Simulation summary

Formula & Space group & lab value & Method & Remark & Result \\
\hline
CoCu2 & P-3m1 & - & MEAM (force field) & - & elastic stiffness coefficient c$_{44}$ 45.94 GPa; Poisson's ratio (Voigt–Reuss–Hill average) 0.347; aggregate compressional wave velocity V$_P$ 5.347 km/s; v$_t$ (polycrystal) 2.587 km/s; Debye characteristic temperature from elastic data 381.8 K \\
rhombohedral ordered ZnS$_{0.4}$Te$_{0.6}$ & R3m & - & PET-OMat-S+D3(BJ) (machine-learned potential) & - & elastic stiffness coefficient c$_{44}$ 20.24 GPa \\
hexagonal ordered W$_{0.5}$Mo$_{0.5}$O$_2$ & P$\bar{6}$m2 & - & PET-OMat-S+D3(BJ) (machine-learned potential) & - & elastic stiffness coefficient c$_{44}$ 9.15 GPa \\
hexagonal RbTiPBr$_2$ & P$\bar{6}$m2 & - & PET-OMat-S (machine-learned potential) & - & elastic stiffness coefficient c$_{44}$ 17.84 GPa; Poisson's ratio (Voigt–Reuss–Hill average) 0.371 \\
rhombohedral ordered Mg$_{0.25}$Zn$_{0.75}$Sn$_{0.5}$Si$_{0.5}$O$_3$ & R3 & - & rigid-ion Morse (force field) & - & elastic stiffness coefficient c$_{44}$ 41.69 GPa; Γ-point frequency of the computational cell's topmost phonon branch 835.2 cm^-1; energy of mixing ΔE$_{mix}$ (reference states: Zn$_2$SnSiO$_6$ and Mg$_2$SnSiO$_6$, both in space group R3) -1.374 meV/atom; Poisson's ratio (Voigt–Reuss–Hill average) 0.311; aggregate compressional wave velocity V$_P$ 6.550 km/s; v$_t$ (polycrystal) 3.433 km/s \\
NaInF4 & R-3m & - & SevenNet-0 (machine-learned potential) & - & elastic stiffness coefficient c$_{44}$ 28.00 GPa; Poisson's ratio (Voigt–Reuss–Hill average) 0.333; aggregate compressional wave velocity V$_P$ 4.440 km/s; v$_t$ (polycrystal) 2.223 km/s; Debye characteristic temperature from elastic data 312.7 K \\
rhombohedral ScVNO & R3m & - & PET-OMAD-S (machine-learned potential) & - & elastic stiffness coefficient c$_{44}$ 146.7 GPa; Poisson's ratio (Voigt–Reuss–Hill average) 0.251; aggregate compressional wave velocity V$_P$ 8.375 km/s; v$_t$ (polycrystal) 4.830 km/s; Debye characteristic temperature from elastic data 749.1 K \\
alpha-germanium(II) telluride & R3m & Poisson's ratio 0.25 (rhombohedral, ceramic, 300 K, derived from ultrasonic sound velocities), longitudinal speed of sound 3.3 km/s (polycrystal, resonant ultrasound spectroscopy), transverse speed of sound 1.74 km/s (polycrystal, 300 K, resonant ultrasound), Debye temperature 205 K (trigonal, distorted NaCl, calorimetric, three-dimensional Debye fit, 50 K to room temperature) & DFT (LDA) & - & elastic stiffness coefficient c$_{44}$ 43.14 GPa; Poisson's ratio (Voigt–Reuss–Hill average) 0.189; aggregate compressional wave velocity V$_P$ 3.760 km/s; v$_t$ (polycrystal) 2.329 km/s; Debye characteristic temperature from elastic data 257.9 K \\
trigonal BaSr$_2$Si$_6$N$_2$O$_{12}$ & P$\bar{3}$ & - & MACE-MPA-0+D3(BJ) (machine-learned potential) & - & elastic stiffness coefficient c$_{44}$ 33.08 GPa; Γ-point frequency of the computational cell's topmost phonon branch 1021 cm^-1; energy of mixing ΔE$_{mix}$ (reference states: Ba$_3$Si$_6$N$_2$O$_{12}$ and Sr$_3$Si$_6$N$_2$O$_{12}$, both in space group P$\bar{3}$) 2.136 meV/atom; Poisson's ratio (Voigt–Reuss–Hill average) 0.278; aggregate compressional wave velocity V$_P$ 5.597 km/s; v$_t$ (polycrystal) 3.104 km/s \\
Ag2Al5 & R-3m & - & SevenNet-0 (machine-learned potential) & - & elastic stiffness coefficient c$_{44}$ 22.35 GPa; Poisson's ratio (Voigt–Reuss–Hill average) 0.386; aggregate compressional wave velocity V$_P$ 4.817 km/s; v$_t$ (polycrystal) 2.075 km/s; Debye characteristic temperature from elastic data 271.9 K \\
rhombohedral W$_6$Mo & R$\bar{3}$ & - & EAM (force field) & - & elastic stiffness coefficient c$_{44}$ 154.4 GPa; Poisson's ratio (Voigt–Reuss–Hill average) 0.282; aggregate compressional wave velocity V$_P$ 5.325 km/s; v$_t$ (polycrystal) 2.933 km/s; Debye characteristic temperature from elastic data 387.3 K \\
hexagonal Zr$_3$SiC$_4$ & P6$_3$mc & - & PET-OMat-S (machine-learned potential) & - & elastic stiffness coefficient c$_{44}$ 79.31 GPa; Γ-point frequency of the computational cell's topmost phonon branch 723.7 cm^-1 \\
trigonal ordered Mg$_{0.125}$Cd$_{0.375}$Zn$_{0.5}$O & P3m1 & - & MACE-MPA-0 (machine-learned potential) & - & elastic stiffness coefficient c$_{44}$ 24.27 GPa; Γ-point frequency of the computational cell's topmost phonon branch 530.4 cm^-1; energy of mixing ΔE$_{mix}$ (reference states: CdZnO$_2$ and MgZnO$_2$, both in space group P3m1) -0.115 meV/atom; Poisson's ratio (Voigt–Reuss–Hill average) 0.374; aggregate compressional wave velocity V$_P$ 5.103 km/s; v$_t$ (polycrystal) 2.286 km/s \\
trigonal ordered InP$_{0.5}$Sb$_{0.5}$ & P3m1 & - & PET-OMat-S (machine-learned potential) & - & elastic stiffness coefficient c$_{44}$ 16.29 GPa; Poisson's ratio (Voigt–Reuss–Hill average) 0.301; theoretical Vickers hardness (H$_v$, empirical model) 3.052 GPa; aggregate compressional wave velocity V$_P$ 3.750 km/s; v$_t$ (polycrystal) 1.999 km/s; Debye characteristic temperature from elastic data 210.8 K \\
tetragonal TiAuCu$_2$ & P4/mmm & - & PET-OMat-S (machine-learned potential) & - & elastic stiffness coefficient c$_{44}$ 73.90 GPa; Poisson's ratio (Voigt–Reuss–Hill average) 0.380 \\
rhombohedral RuCuAl$_4$ & R$\bar{3}$m & - & SevenNet-l3i5 (machine-learned potential) & - & elastic stiffness coefficient c$_{44}$ 18.40 GPa \\
HfSiO4 & I41/amd & - & DFT-PBE & - & elastic stiffness coefficient c$_{44}$ 105.2 GPa; Poisson's ratio (Voigt–Reuss–Hill average) 0.291; aggregate compressional wave velocity V$_P$ 7.203 km/s; v$_t$ (polycrystal) 3.912 km/s; Debye characteristic temperature from elastic data 583.1 K \\
tetragonal WGeSi & I4mm & - & PET-OMAD-S (machine-learned potential) & - & elastic stiffness coefficient c$_{44}$ 151.8 GPa \\
rhombohedral Ge$_2$SnN$_4$ & R3m & - & DFT-PBE & - & elastic stiffness coefficient c$_{44}$ 108.0 GPa; Γ-point frequency of the computational cell's topmost phonon branch 812.8 cm^-1 \\
In3GaS4 & P3m1 & - & PET-OMat-S+D3(BJ) (machine-learned potential) & - & elastic stiffness coefficient c$_{44}$ 10.09 GPa; Poisson's ratio (Voigt–Reuss–Hill average) 0.281 \\
tetragonal RuNiSi$_4$ & P4/mmm & - & PET-OMat-S (machine-learned potential) & - & elastic stiffness coefficient c$_{44}$ 57.67 GPa; Poisson's ratio (Voigt–Reuss–Hill average) 0.364; aggregate compressional wave velocity V$_P$ 6.355 km/s; v$_t$ (polycrystal) 2.934 km/s; Debye characteristic temperature from elastic data 405.6 K \\
SrZn3Cu2 & P6/mmm & - & PET-OMAD-S (machine-learned potential) & - & elastic stiffness coefficient c$_{44}$ 43.35 GPa; Γ-point frequency of the computational cell's topmost phonon branch 218.2 cm^-1; energy of mixing ΔE$_{mix}$ (reference states: SrCu$_5$ and SrZn$_5$, both in space group P6/mmm) -28.51 meV/atom; Poisson's ratio (Voigt–Reuss–Hill average) 0.298; aggregate compressional wave velocity V$_P$ 4.226 km/s; v$_t$ (polycrystal) 2.268 km/s \\
scheelite-type barium tungsten oxide & I4$_1$/a & - & PET-OMat-S (machine-learned potential) & - & elastic stiffness coefficient c$_{44}$ 23.00 GPa; Poisson's ratio (Voigt–Reuss–Hill average) 0.316; aggregate compressional wave velocity V$_P$ 3.740 km/s; v$_t$ (polycrystal) 1.941 km/s; Debye characteristic temperature from elastic data 248.2 K \\
rhombohedral ordered In$_{0.6}$Ga$_{0.4}$P$_{0.6}$As$_{0.4}$ & R3m & - & MACE-MPA-0 (machine-learned potential) & - & elastic stiffness coefficient c$_{44}$ 24.48 GPa \\
L10 NiPd & P4/mmm & - & MEAM (force field) & - & elastic stiffness coefficient c$_{44}$ 92.09 GPa; Poisson's ratio (Voigt–Reuss–Hill average) 0.343; aggregate compressional wave velocity V$_P$ 5.140 km/s; v$_t$ (polycrystal) 2.515 km/s; Debye characteristic temperature from elastic data 356.6 K \\
HfZrN2 & P4/mmm & - & PET-OMAD-S (machine-learned potential) & - & elastic stiffness coefficient c$_{44}$ 106.2 GPa; Poisson's ratio (Voigt–Reuss–Hill average) 0.260; aggregate compressional wave velocity V$_P$ 6.482 km/s; v$_t$ (polycrystal) 3.690 km/s; Debye characteristic temperature from elastic data 539.9 K \\
BN & P-6m2 & - & rVV10 & - & elastic stiffness coefficient c$_{44}$ 4.88 GPa \\
Ba2SnTiO6 & P4/mmm & - & MACE-MPA-0 (machine-learned potential) & - & elastic stiffness coefficient c$_{44}$ 96.18 GPa \\
tetragonal Fe$_2$CoNi & P4/mmm & - & MACE-MPA-0 (machine-learned potential) & - & elastic stiffness coefficient c$_{44}$ 95.50 GPa; Poisson's ratio (Voigt–Reuss–Hill average) 0.350; aggregate compressional wave velocity V$_P$ 5.133 km/s; v$_t$ (polycrystal) 2.465 km/s; Debye characteristic temperature from elastic data 365.2 K \\
AuCuSn2 & P-3m1 & - & PET-OMat-S (machine-learned potential) & - & elastic stiffness coefficient c$_{44}$ 31.89 GPa \\
rhombohedral Sc$_2$In$_2$Al$_3$N$_7$ & R3m & - & MACE-MPA-0+D3(BJ) (machine-learned potential) & - & elastic stiffness coefficient c$_{44}$ 126.2 GPa; Poisson's ratio (Voigt–Reuss–Hill average) 0.252 \\
Fe5Co4Pt & P4/mmm & - & EAM (force field) & doubtful: it relaxed to a cell whose proportions differ from the given one's by over 8% & elastic stiffness coefficient c$_{44}$ 128.0 GPa; Poisson's ratio (Voigt–Reuss–Hill average) 0.339 \\